We ran HSE06 hybrid DFT on rhombohedral Sc2CdO4 (R3m) (lattice parameters set to Sc2ZnO4 values) and found that its calculated VBM–CBM gap is 3.99 eV.
When tetragonal B5N2P2As (I-4m2) (uniaxially strained by -3% along [001], zero transverse strain) is calculated with GFN1-xTB (tight binding), the calculated VBM–CBM gap is 2.08 eV.
When rhombohedral InGaZnO4 (R3m) is calculated with r²SCAN0, the calculated VBM–CBM gap is 4.02 eV. When InGaZnO4 (R-3m) is measured, the band gap is 3.27 eV (powder, optical gap).
When tetragonal ZrAuAl2 (P4/mmm) is calculated with HSE06 hybrid DFT, the calculated VBM–CBM gap is 0.00 eV.
We ran r2SCAN meta-GGA on monoclinic V3Zn6Al2Ga (C2/m) and found that its calculated VBM–CBM gap is 0.00 eV.
We ran HSE06 hybrid DFT on RhNiCuSn (F-43m) (on the lattice of RhNiCuGa) and found that its calculated VBM–CBM gap is 0.00 eV.
We ran HSE06+D3(BJ) on monoclinic ScBiSb2Se2Te4 (Pm) (+1.5% equibiaxial strain in (010), other strain components zero) and found that its calculated VBM–CBM gap is 1.03 eV.
We ran B3PW91 on Al3PAsSb (C222) (-3% uniaxial strain along [010], other dimensions held) and found that its calculated VBM–CBM gap is 1.97 eV.